First-principles data

- carbon (Fd-3m, No. 227): PET-OMat-S (machine-learned potential) mean κ_lat (T = 300 K) 2237 W m⁻¹ K⁻¹, directionally averaged lattice thermal conductivity at room temperature without isotope scattering 3180 W m⁻¹ K⁻¹; vs lab value: thermal conductivity 2000 W/(m K) (diamond, 293 K)
- alpha-germanium monotelluride, strained +3.6% in shear between [11-20] and [1-100]: PET-OMAD-S (machine-learned potential) mean κ_lat (T = 300 K) 5.554 W m⁻¹ K⁻¹, lattice thermal conductivity perpendicular to the c axis at room temperature 5.739 W m⁻¹ K⁻¹, lattice thermal conductivity parallel to c (300 K) 5.184 W m⁻¹ K⁻¹, directionally averaged lattice thermal conductivity at room temperature without isotope scattering 5.687 W m⁻¹ K⁻¹; vs lab value: GeTe (rhombohedral, R3m): thermal conductivity 3.37 W/(m K) (polycrystal, 7.8e+20 carriers per cm³, 298 K, lattice part), thermal conductivity 8 W/(m K) (300 K, total, p-type with high carrier concentration); unstrained GeTe (R3m): thermal conductivity 2.04 W/(m K) (lattice part)
- gamma-Si3N4 (Fd-3m): PET-OMat-S (machine-learned potential) mean κ_lat (T = 300 K) 95.02 W m⁻¹ K⁻¹, directionally averaged lattice thermal conductivity at room temperature without isotope scattering 97.91 W m⁻¹ K⁻¹; vs lab value: Si3N4 (phase not stated): thermal conductivity 19 W/(m K) (293 K, crystalline)
- Hf1 O8 Sn3 (C222, No. 21): PET-MAD-S 1.6 (machine-learned potential) mean κ_lat (T = 300 K) 17.23 W m⁻¹ K⁻¹, directionally averaged lattice thermal conductivity at room temperature without isotope scattering 17.51 W m⁻¹ K⁻¹
- ordered Mg0.75Zn0.25Te (P-43m, No. 215): DFT-r2SCAN mean κ_lat (T = 300 K) 11.95 W m⁻¹ K⁻¹, directionally averaged lattice thermal conductivity at room temperature without isotope scattering 12.48 W m⁻¹ K⁻¹
- ordered Mg0.75Zn0.25O (C2/m, No. 12), (100) in-plane biaxial strain of -0.75%: PET-OMAD-S (machine-learned potential) mean κ_lat (T = 300 K) 13.20 W m⁻¹ K⁻¹, directionally averaged lattice thermal conductivity at room temperature without isotope scattering 13.74 W m⁻¹ K⁻¹
- Al2 As1 Cu1 Se2 (I-4m2, No. 119): DFT-PBEsol (remark: doubtful: two programs disagree under PBEsol) mean κ_lat (T = 300 K) 9.377 W m⁻¹ K⁻¹, directionally averaged lattice thermal conductivity at room temperature without isotope scattering 9.548 W m⁻¹ K⁻¹
- Al6P5As (P3m1), at 0.5 GPa: PET-OMAD-S+D3(BJ) (machine-learned potential) mean κ_lat (T = 300 K) 39.78 W m⁻¹ K⁻¹, lattice thermal conductivity perpendicular to the c axis at room temperature 45.99 W m⁻¹ K⁻¹, lattice thermal conductivity parallel to c (300 K) 27.37 W m⁻¹ K⁻¹, directionally averaged lattice thermal conductivity at room temperature without isotope scattering 39.78 W m⁻¹ K⁻¹
- fluorite-type SrCl2 (Fm-3m): DFT-PBEsol mean κ_lat (T = 300 K) 2.842 W m⁻¹ K⁻¹, directionally averaged lattice thermal conductivity at room temperature without isotope scattering 2.865 W m⁻¹ K⁻¹; vs lab value: thermal conductivity 2.11 W/(m K) (ceramic, 300 K, hot-pressed, impure, corrected for 3 vol% TiO2 opacifier)
- gallium(III) phosphide: PET-OMat-S+D3(BJ) (machine-learned potential) mean κ_lat (T = 300 K) 112.0 W m⁻¹ K⁻¹, directionally averaged lattice thermal conductivity at room temperature without isotope scattering 126.7 W m⁻¹ K⁻¹; vs lab value: thermal conductivity 110 W/(m K) (298 K, undoped)
- AlSb (F-43m): PET-OMat-S (machine-learned potential) mean κ_lat (T = 300 K) 36.62 W m⁻¹ K⁻¹, directionally averaged lattice thermal conductivity at room temperature without isotope scattering 37.58 W m⁻¹ K⁻¹; vs lab value: thermal conductivity 60 W/(m K) (sphalerite, 300 K)
- K2 O2 Zn1 (I4/mmm, No. 139): DFT-r2SCAN mean κ_lat (T = 300 K) 3.711 W m⁻¹ K⁻¹, lattice thermal conductivity perpendicular to the c axis at room temperature 3.197 W m⁻¹ K⁻¹, lattice thermal conductivity parallel to c (300 K) 4.738 W m⁻¹ K⁻¹, directionally averaged lattice thermal conductivity at room temperature without isotope scattering 3.764 W m⁻¹ K⁻¹
- As1 Ga1 In2 P2 (I-4m2, No. 119), (001) in-plane biaxial strain of +1.5%: PET-MAD-S 1.6+D3(BJ) (machine-learned potential) mean κ_lat (T = 300 K) 21.78 W m⁻¹ K⁻¹, lattice thermal conductivity perpendicular to the c axis at room temperature 24.79 W m⁻¹ K⁻¹, directionally averaged lattice thermal conductivity at room temperature without isotope scattering 21.94 W m⁻¹ K⁻¹
- Cd2 Hg1 Se4 Zn1 (R3m, No. 160): DFT-PBEsol (remark: doubtful) mean κ_lat (T = 300 K) 1.741 W m⁻¹ K⁻¹, lattice thermal conductivity parallel to c (300 K) 1.036 W m⁻¹ K⁻¹, directionally averaged lattice thermal conductivity at room temperature without isotope scattering 1.765 W m⁻¹ K⁻¹
- sphalerite-type cadmium(II) selenide: DFT-r2SCAN mean κ_lat (T = 300 K) 9.099 W m⁻¹ K⁻¹, directionally averaged lattice thermal conductivity at room temperature without isotope scattering 9.446 W m⁻¹ K⁻¹; vs lab value: CdSe (P63mc): thermal conductivity 7.2 W/(m K) (polycrystal, 295 K, less the electrons' part, laser flash)
- ordered MgS0.2Se0.8 (Immm, No. 71), under an applied pressure of 2 GPa: PET-OMAD-S (machine-learned potential) mean κ_lat (T = 300 K) 7.394 W m⁻¹ K⁻¹, directionally averaged lattice thermal conductivity at room temperature without isotope scattering 7.546 W m⁻¹ K⁻¹
- beryllium telluride (P4/nmm, No. 129): PET-MAD-S 1.6+D3(BJ) (machine-learned potential) mean κ_lat (T = 300 K) 19.91 W m⁻¹ K⁻¹, lattice thermal conductivity perpendicular to the c axis at room temperature 28.32 W m⁻¹ K⁻¹, lattice thermal conductivity parallel to c (300 K) 3.086 W m⁻¹ K⁻¹, directionally averaged lattice thermal conductivity at room temperature without isotope scattering 21.46 W m⁻¹ K⁻¹
- MgAg2SiTe4 (I-4): DFT-r2SCAN (remark: doubtful: two programs disagree under PBEsol) mean κ_lat (T = 300 K) 1.038 W m⁻¹ K⁻¹, lattice thermal conductivity parallel to c (300 K) 1.047 W m⁻¹ K⁻¹, directionally averaged lattice thermal conductivity at room temperature without isotope scattering 1.047 W m⁻¹ K⁻¹
- ordered Mg0.8Zn0.2O (R-3m, No. 166), under an applied pressure of 3 GPa: PET-MAD-S 1.6 (machine-learned potential) mean κ_lat (T = 300 K) 15.96 W m⁻¹ K⁻¹, lattice thermal conductivity perpendicular to the c axis at room temperature 19.25 W m⁻¹ K⁻¹, lattice thermal conductivity parallel to c (300 K) 9.376 W m⁻¹ K⁻¹, directionally averaged lattice thermal conductivity at room temperature without isotope scattering 16.99 W m⁻¹ K⁻¹
- magnesium telluride (F-43m, No. 216), uniaxial strain ∥ [001]: +2.4%: PET-OMat-S (machine-learned potential) mean κ_lat (T = 300 K) 15.46 W m⁻¹ K⁻¹, lattice thermal conductivity perpendicular to the c axis at room temperature 15.08 W m⁻¹ K⁻¹, lattice thermal conductivity parallel to c (300 K) 16.22 W m⁻¹ K⁻¹, directionally averaged lattice thermal conductivity at room temperature without isotope scattering 16.05 W m⁻¹ K⁻¹
- Mg4 O8 Si1 Ti1 (F-43m, No. 216): PET-OMAD-S (machine-learned potential) mean κ_lat (T = 300 K) 18.83 W m⁻¹ K⁻¹, directionally averaged lattice thermal conductivity at room temperature without isotope scattering 19.12 W m⁻¹ K⁻¹
- rocksalt calcium monotelluride: DFT-r2SCAN mean κ_lat (T = 300 K) 10.68 W m⁻¹ K⁻¹, directionally averaged lattice thermal conductivity at room temperature without isotope scattering 11.12 W m⁻¹ K⁻¹
- MgZnSe2 (R3m), +3% biaxial strain in the (0001) plane: PET-OMat-S (machine-learned potential) mean κ_lat (T = 300 K) 7.368 W m⁻¹ K⁻¹, lattice thermal conductivity perpendicular to the c axis at room temperature 7.538 W m⁻¹ K⁻¹, lattice thermal conductivity parallel to c (300 K) 7.028 W m⁻¹ K⁻¹, directionally averaged lattice thermal conductivity at room temperature without isotope scattering 7.613 W m⁻¹ K⁻¹
- Be1 Cd2 Mg2 Te5 (R3m, No. 160): DFT-r2SCAN (remark: doubtful) mean κ_lat (T = 300 K) 3.279 W m⁻¹ K⁻¹, lattice thermal conductivity parallel to c (300 K) 2.656 W m⁻¹ K⁻¹, directionally averaged lattice thermal conductivity at room temperature without isotope scattering 3.339 W m⁻¹ K⁻¹